First-principles data

Experimentally, unstrained MoP (P-6m2) has a highest zone-centre phonon of 409 cm⁻¹ (single crystal, Raman at room temperature). At the SevenNet-l3i5 (machine-learned potential) level, MoP [P-6m2] (+2.4% biaxial strain in the (0001) plane) (remark: without LO-TO splitting) shows a highest phonon wavenumber at q = 0 (without LO–TO splitting) of 361 cm⁻¹.

According to DFT (PBE), TiRuO3 [R3c] (biaxially strained by -3% in the (0001) plane) has a computed direct gap E_g,dir of 0.255 eV.

According to DFT (PBE), InCuGa2O4 [P-6m2] has a frequency of the lowest Γ-point optical mode (negative values denote imaginary frequencies) of 47.73 cm⁻¹.

According to SevenNet-l3i5 (machine-learned potential), CaHgF4 [Cmmm] has a bulk modulus K of 61 GPa.

At the r²SCAN+rVV10 level, YLu3Ni4Sb4 [P-43m] (under an applied pressure of 9 GPa) shows a computed energy band gap of 0.37 eV.

At the PET-OMat-S (machine-learned potential) level, triclinic Mn4Al11 (under biaxial strain of +3.6% in the (100) plane, other dimensions fixed) shows a strain energy per atom of 29.47 meV atom⁻¹ and an avg. in-plane stress (+ = tension) of 8.471 GPa.

According to DFT (PBEsol), MgCd2ZnSe4 [Amm2] (uniaxial strain ∥ [100]: -2.4%) has a volume of 25.9 Å³ per atom.

At the PET-OMAD-S (machine-learned potential) level, Cu4In3GaO8 [P2/m] (uniaxial strain ∥ [100]: +3%) shows a strain energy per atom of 4.894 meV atom⁻¹ and a uniaxial stress σ (positive in tension) of 4.013 GPa.

According to PBE+U, CoBi2MnO6 [C2/c] has a total magnetic moment per atom of 0.60 μB per atom.

At the r²SCAN+rVV10 level, LiAgCl2 [R-3m] (under uniaxial strain of -3% in the [0001] direction, other dimensions fixed) shows a computed direct gap E_g,dir of 3.662 eV.

According to PBE+U, Cr2SbO6 [P42/mnm] has a highest spin magnetic moment among all atomic sites of 2.710 μ_B.

According to TPSS, NiAg [P-6m2] (remark: doubtful) has a near-Fermi-level density of states (DOS, window half-width ≈ 0.2 eV) of 0.941 states/eV per atom and a near-E_F spin polarization of -50.55 %.

According to GFN1-xTB (tight binding), SnSi6C7 [R3m] (+2% biaxial strain in the (0001) plane) has an electron band mass of 0.69 m_0.

In experiments on HgTe (F-43m), the Poisson's ratio is 0.344 (isotropic average of measured elastic constants) and the longitudinal speed of sound is 2.76 km/s (298 K). In experiments on HgTe (cubic, F-43m), the Debye temperature is 143 K. At the DFT (PBE) level, wurtzite HgTe [P63mc] (remark: doubtful) shows a c44 of 10.32 GPa, a Poisson's ratio (Voigt–Reuss–Hill average) of 0.336, a longitudinal wave speed c_L in a polycrystal of 2.615 km/s, a transverse acoustic velocity v_T in polycrystalline form of 1.300 km/s and a θ_D from elastic constants of 130.4 K.

At the DFT (PBE) level, an isolated sheet of ordered In0.75Ga0.25S (strained +0.5% along both in-plane axes) shows a computed direct gap E_g,dir of 2.048 eV.

According to CHGNet 0.3.0 (machine-learned potential), hexagonal close-packed Ni (under biaxial strain of -2.4% in the (11-20) plane, other dimensions fixed) (remark: without LO-TO splitting) has a highest phonon wavenumber at q = 0 (without LO–TO splitting) of 325 cm⁻¹.

At the PBE0+D3(BJ) level, Mg6S2Se3Te [P3m1] shows a computed energy band gap of 3.15 eV.

According to revPBE, WVC2 [Pmm2] (under biaxial strain of -2.25% in the (100) plane, other dimensions fixed) has a near-Fermi-level density of states (DOS, window half-width ≈ 0.2 eV) of 0.716 states/eV per atom, an average band velocity magnitude at E_F of 3.085 10⁵ m/s, a strain energy per atom of 24.05 meV atom⁻¹ and an avg. in-plane stress (+ = tension) of -18.07 GPa.

At the DFT-LDA level, RuPtNi2Ge4 [Pm] shows a volume of 13.9 Å³ per atom.

According to DFT (PBE), Ni2PbBi [Amm2] has a volume of 18.9 Å³ per atom.

According to HSE06@PBE, Zr3GeO8 [Pmmm] (uniaxial strain ∥ [010]: +2%) has a computed energy band gap of 3.03 eV.

Measurements on Cs2NaLaCl6 (ideal cryolite (elpasolite), cubic, Fm-3m) find a formation enthalpy of -2391 kJ/mol (single crystal, 298 K, solution calorimetry with thermochemical cycle). According to MACE-MPA-0 (machine-learned potential), Cs2NaLaCl6 [P4/mmm] has a ΔH_f of -2.23 eV/atom.

At the DFT (PBE) level, Lu4Bi3P [Pm-3m] (same cell size and shape as Lu4Sb3P) (remark: doubtful) shows an arithmetic mean of the Voigt and Reuss shear moduli of 45.01 GPa, an isotropic Young's modulus in the Voigt–Reuss–Hill (VRH) scheme of 113.2 GPa, a c11 of 189.7 GPa, a c12 of 22.15 GPa, a c44 of 28.91 GPa and a Poisson's ratio (Voigt–Reuss–Hill average) of 0.258.

At the DFT (PBEsol) level, ThTc2Si2 [I4/mmm] (biaxially strained by -0.8% in the (001) plane) (remark: without LO-TO splitting) shows a highest phonon wavenumber at q = 0 (without LO–TO splitting) of 384 cm⁻¹.

According to rev-vdW-DF2, SnCd2Se2Te [P3m1] (on the lattice of SnGe2Se2Te) has an average nearest-neighbor distance ⟨d_NN⟩ of 2.918 Å and a mean distance between the cadmium site and the 6 closest atoms of 2.921 Å.

At the DFT-LDA level, Pb2NbSnO6 [I4mm] shows a near-Fermi-level density of states (DOS, window half-width ≈ 0.2 eV) of 0.473 states/eV per atom.

According to MACE-MPA-0 (machine-learned potential), MnFeIn4O8 [F-43m] (biaxially strained by +2% in the (001) plane) (remark: not the ground state) has a volume of 14.0 Å³ per atom.

At the PET-MAD-S 1.6 (machine-learned potential) level, KNa2SbBr6 [P4/m] shows a frequency of the lowest Γ-point optical mode (negative values denote imaginary frequencies) of -88.21 cm⁻¹.

At the RPBE level, cubic Cs3AlF6 (uniaxial strain ∥ [111]: -1%) shows an electron band mass of 0.45 m_0.

According to DFT (PBEsol), InGaPSb [P3m1] (same cell size and shape as InGaAsSb) has an average nearest-neighbor distance ⟨d_NN⟩ of 2.601 Å and a mean distance between the phosphorus site and the 4 closest atoms of 2.568 Å.

At the PBE+D3(BJ) level, Ca3AsSb [Pm-3m] shows a volume of 31.7 Å³ per atom.

When PtS2 (P-3m1) is measured, the highest zone-centre phonon is 343 cm⁻¹ (film, Raman). According to PBE+D3(BJ), PtS2 [P-3m1] (under uniaxial strain of +1.6% in the [1-100] direction, other dimensions fixed) (remark: without LO-TO splitting) has a highest phonon wavenumber at q = 0 (without LO–TO splitting) of 327 cm⁻¹.